{"compound": "shandite-type Ni₃Sn₂S₂", "method": "PBEsol", "unit cell dimension a [Å]": 5.425, "lattice parameter c [Å]": 13.02, "density [g/cm^3]": 7.168, "⟨dNN⟩ [Å]": 2.315, "measured": "a = 5.468, c = 13.192 Å (shandite, rhombohedral, 293 K, hexagonal setting, powder XRD), density 6.97 g/cm³ (rhombohedral, calculated from X-ray cell)"}
{"compound": "SiGe", "space_group": "P-6m2", "method": "r2SCAN", "unit cell dimension a [Å]": 3.905, "lattice parameter c [Å]": 6.452, "density [g/cm^3]": 3.925, "⟨dNN⟩ [Å]": 2.380, "shortest Ge–neighbor distance in the first coordination shell [Å]": 2.396, "d_max from Ge to its first coordination shell [Å]": 2.467}
{"compound": "chalcopyrite copper gallium diselenide", "space_group": "I4̄2d, no. 122", "method": "PBEsol", "unit cell dimension a [Å]": 5.575, "lattice parameter c [Å]": 11.08, "density [g/cm^3]": 5.616, "⟨dNN⟩ [Å]": 2.397, "mean Ga–neighbor distance (4 nearest neighbors) [Å]": 2.434, "measured": "a = 5.618, c = 11.01 Å (chalcopyrite, 298 K), density 5.57 g/cm³ (chalcopyrite, X-ray density, X-ray diffraction)"}
{"compound": "NaNCO", "space_group": "R3m, no. 160", "system": "-1.5% biaxial strain parallel to (0001)", "method": "r2SCAN", "unit cell dimension a [Å]": 3.508, "lattice parameter c [Å]": 15.18, "density [g/cm^3]": 2.003, "⟨dNN⟩ [Å]": 1.501, "shortest N–neighbor distance in the first coordination shell [Å]": 1.185, "d_max from N to its first coordination shell [Å]": 1.185, "measured": "unstrained NaNCO (F5_1 type, R3m): density 1.937 g/cm³; unstrained NaNCO (R3m): a = 3.576, c = 15.1 Å"}
{"compound": "rock-salt niobium carbide", "system": "at p = 2.5 GPa", "method": "PBEsol", "unit cell dimension a [Å]": 4.437, "density [g/cm^3]": 7.979, "⟨dNN⟩ [Å]": 2.218, "shortest C–neighbor distance in the first coordination shell [Å]": 2.218, "d_max from C to its first coordination shell [Å]": 2.218, "change in cell volume [%]": -0.764, "measured": "NbC (face-centred cubic, Fm-3m) at ambient pressure: density 7.85 g/cm³; NbC (fcc, Fm-3m) at ambient pressure: a = 4.5 Å"}
{"compound": "Ca₂ZnN₂", "space_group": "I4/mmm, no. 139", "system": "at p = 16 GPa", "method": "PBEsol", "unit cell dimension a [Å]": 3.367, "lattice parameter c [Å]": 12.01, "density [g/cm^3]": 4.233, "⟨dNN⟩ [Å]": 1.986, "shortest Ca–neighbor distance in the first coordination shell [Å]": 2.295, "d_max from Ca to its first coordination shell [Å]": 2.385, "measured": "Ca2ZnN2 (I4/mmm) at ambient pressure: a = 3.583, c = 12.658 Å"}
{"compound": "rock-salt cesium fluoride", "system": "at p = 2 GPa", "method": "r2SCAN", "unit cell dimension a [Å]": 5.886, "density [g/cm^3]": 4.948, "⟨dNN⟩ [Å]": 2.943, "shortest F–neighbor distance in the first coordination shell [Å]": 2.943, "d_max from F to its first coordination shell [Å]": 2.943, "change in cell volume [%]": -6.263, "measured": "CsF (Fm-3m) at ambient pressure: density 4.64 g/cm³ (single crystal); CsF (rock-salt, Fm-3m) at ambient pressure: a = 6 Å"}
{"compound": "GaAlAs₂", "space_group": "P3m1, no. 156", "system": "uniaxial strain ∥ [0001]: +1.2%", "method": "PBEsol", "unit cell dimension a [Å]": 4.002, "lattice parameter c [Å]": 6.679, "density [g/cm^3]": 4.419, "⟨dNN⟩ [Å]": 2.463, "shortest As–neighbor distance in the first coordination shell [Å]": 2.459, "d_max from As to its first coordination shell [Å]": 2.489}
{"compound": "lutetium", "space_group": "P6₃/mmc, no. 194", "system": "uniaxial strain ∥ [0001]: +1%", "method": "PBEsol", "unit cell dimension a [Å]": 3.438, "lattice parameter c [Å]": 5.402, "density [g/cm^3]": 10.51, "⟨dNN⟩ [Å]": 3.352, "shortest Lu–neighbor distance in the first coordination shell [Å]": 3.352, "d_max from Lu to its first coordination shell [Å]": 3.438, "measured": "unstrained Lu (hexagonal, P63/mmc): a = 3.505, c = 5.553 Å, density 9.84 g/cm³ (298 K)"}
{"compound": "InGaN₂", "space_group": "P3m1, no. 156", "method": "PBEsol", "unit cell dimension a [Å]": 3.351, "lattice parameter c [Å]": 5.493, "density [g/cm^3]": 6.609, "⟨dNN⟩ [Å]": 1.993, "shortest In–neighbor distance in the first coordination shell [Å]": 2.099, "d_max from In to its first coordination shell [Å]": 2.166}
{"compound": "RhCuAl2", "space_group": "P4/mmm", "method": "PBEsol", "unit cell dimension a [Å]": 2.962, "lattice parameter c [Å]": 5.941, "density [g/cm^3]": 7.021, "⟨dNN⟩ [Å]": 2.566}
{"compound": "inverse perovskite Sc₃InN", "method": "PBEsol", "unit cell dimension a [Å]": 4.420, "density [g/cm^3]": 5.072, "⟨dNN⟩ [Å]": 2.393, "measured": "a = 4.448 Å (cubic)"}